{"compound": "ZrTa2C3", "space_group": "P-3m1", "method": "PET-MAD-S 1.6 (machine-learned potential)", "mean atomic volume [Å3/atom]": 11.7}
{"compound": "rock-salt YSe", "method": "SevenNet-0 (machine-learned potential)", "mean atomic volume [Å3/atom]": 24.1, "lab value": "volume 23.19 Å³/atom (diffraction)"}
{"compound": "AlBP2", "space_group": "R3m", "system": "-2% uniaxial strain along [11-20]", "method": "DFT-PBEsol", "mean atomic volume [Å3/atom]": 15.7}
{"compound": "rutile IrO2", "system": "+1.2% equibiaxial strain in (001)", "method": "DFT-PBEsol", "mean atomic volume [Å3/atom]": 10.7, "lab value": "unstrained IrO2 (P42/mnm): volume 10.68 Å³/atom (diffraction)"}
{"compound": "rock-salt TaC", "space_group": "Fm-3m", "system": "+1.2% uniaxial strain along [001]", "method": "DFT-r2SCAN", "mean atomic volume [Å3/atom]": 11.2, "lab value": "unstrained TaC (Fm-3m): volume 11.04 Å³/atom (diffraction)"}
{"compound": "ordered Ba0.75Sr0.25O", "space_group": "Pm-3m", "method": "DFT (LDA)", "mean atomic volume [Å3/atom]": 19.4}
{"compound": "rhombohedral Sb", "system": "-1% equibiaxial strain in (0001)", "method": "PET-OMAD-S (machine-learned potential)", "mean atomic volume [Å3/atom]": 29.5, "lab value": "unstrained Sb (R-3m): volume 30.21 Å³/atom (299 K, diffraction)"}
{"compound": "Nb", "method": "DFT-PBEsol", "mean atomic volume [Å3/atom]": 17.4, "lab value": "volume 18.07 Å³/atom (diffraction)"}
{"compound": "Pd", "system": "at 6 GPa", "method": "GFN1-xTB (tight binding)", "mean atomic volume [Å3/atom]": 15.3, "lab value": "Pd (Fm-3m) at ambient pressure: volume 14.75 Å³/atom (diffraction)"}
{"compound": "HP3-SiS2", "system": "-1.5% equibiaxial strain in (001)", "method": "DFT-r2SCAN", "mean atomic volume [Å3/atom]": 22.0, "lab value": "unstrained SiS2 (I-42d): volume 21.34 Å³/atom (diffraction)"}
{"compound": "antifluorite PbMg2", "method": "PET-OMAD-S (machine-learned potential)", "mean atomic volume [Å3/atom]": 26.5, "lab value": "volume 26.62 Å³/atom (diffraction)"}
{"compound": "AlGa2BN4", "space_group": "P-42m", "system": "+2.25% equibiaxial strain in (001)", "method": "DFT-PBEsol", "mean atomic volume [Å3/atom]": 9.8}
{"compound": "NbAs", "space_group": "P63/mmc", "method": "DFT-PBEsol", "mean atomic volume [Å3/atom]": 17.4, "lab value": "NbAs (I41md): volume 17.39 Å³/atom (diffraction)"}
{"compound": "TlNaO2", "space_group": "R-3m", "method": "DFT (LDA)", "mean atomic volume [Å3/atom]": 12.9}
{"compound": "rock-salt CaSe", "space_group": "Fm-3m", "method": "DFT-r2SCAN", "mean atomic volume [Å3/atom]": 26.2}
{"compound": "ordered Mg0.25Cd0.75Te", "space_group": "Cm", "method": "DFT-PBE", "mean atomic volume [Å3/atom]": 35.5}
{"compound": "zinc-blende AlP", "space_group": "F-43m", "method": "revTPSS", "mean atomic volume [Å3/atom]": 20.6}
{"compound": "Cu", "space_group": "Fm-3m", "method": "DFT-PBE", "mean atomic volume [Å3/atom]": 12.0, "lab value": "volume 11.81 Å³/atom (diffraction)"}
{"compound": "B2 ScCu", "method": "DFT (LDA)", "mean atomic volume [Å3/atom]": 15.7, "lab value": "volume 17.26 Å³/atom (diffraction)"}
{"compound": "Rh", "method": "DFT-r2SCAN", "mean atomic volume [Å3/atom]": 13.8, "lab value": "volume 13.75 Å³/atom (diffraction)"}
{"compound": "rutile SnO2", "method": "DFT-PBEsol", "mean atomic volume [Å3/atom]": 12.2, "lab value": "volume 11.92 Å³/atom (diffraction)"}
{"compound": "hcp Hf", "space_group": "P63/mmc", "method": "revPBE", "mean atomic volume [Å3/atom]": 22.8, "lab value": "volume 22.38 Å³/atom (diffraction)"}
{"compound": "hexagonal graphite (C)", "system": "+1% equibiaxial strain in (0001)", "method": "r2SCAN+rVV10", "mean atomic volume [Å3/atom]": 8.9, "lab value": "unstrained C (P63/mmc): volume 8.82 Å³/atom (diffraction)"}
{"compound": "B2 MgY", "space_group": "Pm-3m", "method": "DFT (LDA)", "mean atomic volume [Å3/atom]": 25.5, "lab value": "volume 27.65 Å³/atom (diffraction)"}